cubic gallium(III) arsenide by PBE0 -> calculated smallest direct gap 1.447 eV [observed: band gap 1.42 eV (cubic, direct)]
ordered Al0.5Ga1.5O3 (Cm, No. 8), under biaxial strain of +1.5% in the (001) plane by GGA-PBEsol -> calculated smallest direct gap 2.476 eV [observed: Al0.5Ga1.5O3 (alloy, monoclinic beta, C2/m): band gap 5.15 eV (film, XPS energy loss onset)]